| Formula | Space group | System | Method | Remark | Result | expt. |
|---|---|---|---|---|---|---|
| ScNbO4 | Cmc2_1 | - | PBE | - | volumetric mass density 4.278 g/cm³; average distance from each atom to its closest neighbor 1.943 Å; unit-cell parameter a 3.698 Å; length of lattice vector b 16.15 Å; unit cell dimension c 5.248 Å; average distance between Nb and its 6 nearest neighbours 2.015 Å | - |
| ZrTiO4 (001) surface | P2/c | 10.3 Å film | PBE | - | calculated minimum direct band gap 2.369 eV | bulk ZrTiO4 (alloy, Pbcn): band gap 3.65 eV (diffuse reflectance at room temperature) |
| HfZrSe2Te2 | Pm | - | PBE+D3(BJ) | - | unit-cell parameter a 6.359 Å; length of lattice vector b 3.795 Å; unit cell dimension c 6.586 Å; volumetric mass density 7.134 g/cm³; average distance from each atom to its closest neighbor 2.734 Å; conventional unit cell angle β 90.06 deg | - |
| SnGeSeTe | Pmc2_1 | - | r2SCAN | - | calculated minimum direct band gap 0.688 eV | - |
| SbPO5 | C2/c | - | LDA | doubtful: it includes the strain energy of another functional's geometry | ΔH_f -2.1 eV atom⁻¹ | - |
| SnPt2S6 | C2/m | - | r2SCAN+D3(BJ) | doubtful | hole eff. mass (directional harmonic avg.) 1.336 m_0 | - |
| scheelite-type LuVO4 | I4_1/a | neutral oxygen vacancy (Vac_O), 24-atom cell | PBE | - | total spin magnetic moment of the cell 1.998 μ_B | - |
| low quartz (SiO2) | - | (0001) face, 5.5 Å film | vdW-DF-cx | doubtful: it includes the strain energy of another functional's geometry | E_surf 2.5 J m⁻² | SiO2 (quartz, P3121): mean surface energy 0.78 J/m² (powder) |
| Cs5AgSe2S | Cm | - | PBE | - | volumetric mass density 3.861 g/cm³; average distance from each atom to its closest neighbor 3.132 Å; unit-cell parameter a 9.679 Å; length of lattice vector b 16.15 Å; unit cell dimension c 5.296 Å; conventional unit cell angle β 90.21 deg | - |
| β-GaS | - | 2D slab, 3 layers | LDA | - | E_vac − E_VBM 5.9 eV | GaS (P63/mmc): ionisation energy 6.5 eV (ultraviolet photoemission in ultrahigh vacuum) |
| Pd4Co2Si3 | Amm2 | (010) surface, 5.2 Å film | PBE | - | total magnetic moment per atom 0.2 μ_B/atom | - |
| TiV3O8 | Cmmm | Cl substituting for O (site 3 of 3), 1 in 16 | WC | doubtful: it includes the strain energy of another functional's geometry | energy of substitution 2.7 eV | - |
| rocksalt CdO | - | - | AM05 | - | atomic volume 13 Å3/atom | volume 12.95 Å³/atom (diffraction) |
| AgCu | R-3m | - | r2SCAN | - | density of states within about 0.2 eV of the Fermi energy 0.271 states/eV per atom; average band velocity magnitude at E_F 12.90 10⁵ m/s | - |
| Ag3PS4 (100) surface | Pmn2_1 | 3.8 Å film | LAK | - | EA 3.4 eV | - |
| PdSe2 (100) surface | Pa-3 | 12.4 Å film | PBE | - | workfunction 4.9 eV | PdSe2 (puckered pentagonal layered, Pbca): work function 4.88 eV (film, 20 layers, Kelvin probe force microscopy) |
| ZnTe | - | - | bond-order (force field) | - | atomic volume 27 Å3/atom | volume 28.22 Å³/atom (diffraction) |
| Sn2GeSi | Pmm2 | - | PBE+D3 | - | density of states within about 0.4 eV of the Fermi energy 0.104 states/eV per atom | - |
| WAs | P6_3mc | - | revPBE | - | calculated energy band gap 0.0 eV | - |
| HfZr2CN2 | P-3m1 | silicon at the carbon position (SiC), 1 in 4 | r2SCAN | - | energy of substitution 3.9 eV | - |
| Co2NiSi6 | I4/mmm | (100) surface, 7.5 Å film | LDA | - | workfunction 5.2 eV | - |
| Cd2SeTe (11-20) surface | R3m | 8.9 Å film | HSE06@PBE | - | calculated energy band gap 2.1 eV | - |
| Hg2SeTe (11-20) surface | R3m | 9.0 Å film | PBE | doubtful: it includes the strain energy of another functional's geometry | E_surf 0.1 J m⁻² | - |
| zinc-blende SiGe | F-43m | (110) surface, 7.8 Å film, hydrogen-capped | PBE | - | EA 3.3 eV | - |